DFT results

- InGa₂AlP₄ (Cm, #8): HSE06@PBE computed direct band gap 2.096 eV
- Pb₂TiSnO₆ (Pmm2, #25): HSE06 computed direct band gap 3.079 eV
- LuGa₂AlS₆ (R3, #146): HSE06@PBE computed direct band gap 2.093 eV
- Cd3F2Br2Cl2 (Fmmm), +1% uniaxial strain along [010]: revPBE+D3 computed direct band gap 2.199 eV
- Y2TaNbO8 (P2), +3% uniaxial strain along [010]: RPBE computed direct band gap 3.829 eV
- Ta₂O₅ (tantala) (C2/m, #12), ε_[010] = -1.6%, uniaxial: HSE06@PBE computed direct band gap 5.191 eV [measured: unstrained Ta2O5 (Amm2): band gap = 4.0 eV (powder, diffuse reflectance)]
- SnGe₃Se₃Te (Pm, #6): PW91 computed direct band gap 0.570 eV
- Sc₃InN₄ (Pm3̄m, #221): HSE06 computed direct band gap 1.796 eV
- LiNbO2 (P63/mmc): HSE06@PBE computed direct band gap 2.412 eV
- In₃GaAl₂N₆ (P3m1, #156): PBE0@PBE computed direct band gap 1.800 eV
- rutile-type silicon dioxide: LAK computed direct band gap 6.696 eV [measured: optical gap = 8.75 eV (single crystal, 290 K, optical absorption threshold)]
- TiSiO₄ (titanium orthosilicate) (Cmmm, #65): PBEsol+U computed direct band gap 1.378 eV
- Zr₃N₂O₃ (Cmcm, #63): PBE0@PBE computed direct band gap 5.218 eV
- Zn₂CdHgSe₄ (P4̄2m, #111): HSE06@PBE computed direct band gap 1.127 eV
- Hf₃ZrO₈ (P1, #1): GW (G0W0@PBE) computed direct band gap 6.015 eV
- SnCdO₂ (Cm, #8), under biaxial strain of -1.5% in the (010) plane: r²SCAN0 computed direct band gap 2.937 eV